DFT results

| Compound | Space group | System | Functional | Mean atomic volume [Å^3/atom] | observed |
|---|---|---|---|---|---|
| Cu9NTe3 | Pm-3m | - | PET-MAD-S 1.6 (machine-learned potential) | 16 | - |
| U4Te3O4 | I4/mmm | +4.5% [001] uniaxial strain | MACE-MPA-0 (machine-learned potential) | 21 | - |
| Cr3B4 | Immm | at 4 GPa | PBEsol | 8 | Cr3B4 (Immm) at ambient pressure: volume = 8.20 Å³/atom (diffraction) |
| Co3Al2 | P4/mmm | - | SevenNet-0 (machine-learned potential) | 12 | - |
| ZrAgAl | Imma | - | PBEsol | 18 | - |
| CdGeN2 | R-3m | - | r2SCAN | 16 | - |
| Sr2Al2Se5 | Ima2 | - | PET-OMAD-S (machine-learned potential) | 26 | - |
| AuPd4NiSn2 | Amm2 | - | SevenNet-0 (machine-learned potential) | 16 | - |
| Hf2ZrNbS8 | P3m1 | +0.8% uniaxial strain along [1-100] | r2SCAN+D3(BJ) | 22 | - |
| ScHfN | P-6m2 | at 10 GPa | r2SCAN | 14 | - |
| Tl2TeO2F4 | I4/m | - | PBEsol | 18 | - |
| A15 Mo3Pt | Pm-3n | at 5 GPa | r2SCAN | 15 | Mo3Pt (Pm-3n) at ambient pressure: volume = 15.50 Å³/atom (diffraction) |
| HfCoGe | Pnma | +1.5% [010] uniaxial strain | PBEsol | 15 | - |
| ZrNbW4Cr2N4 | I4mm | +1.2% uniaxial strain along [001] | PET-MAD-S 1.6 (machine-learned potential) | 12 | - |
| Pt2Mg3 | P-3m1 | - | r2SCAN | 18 | - |
| Mg2CdZn4O7 | R3m | -4.5% [0001] uniaxial strain | MACE-MPA-0 (machine-learned potential) | 13 | - |
| ZnGaAsS | R3m | -1.6% equibiaxial strain in (0001) | PBEsol | 21 | - |
| SrCa3S4 | Cmmm | - | r2SCAN | 24 | - |
| Ta4CrMn3 | P4/mmm | - | PBEsol | 14 | - |
| Mg4SiGeO8 | F-43m | +0.75% biaxial strain in the (001) plane | r2SCAN | 10 | - |
| MgLi2PbS4 | I-42m | - | r2SCAN-L | 22 | - |
| CsKTeSe | P3m1 | - | rSCAN | 45 | - |
| YAlPAs | Cm | - | r2SCAN | 23 | - |
| TaWMoS6 | Cm | - | r2SCAN+D3(BJ) | 18 | - |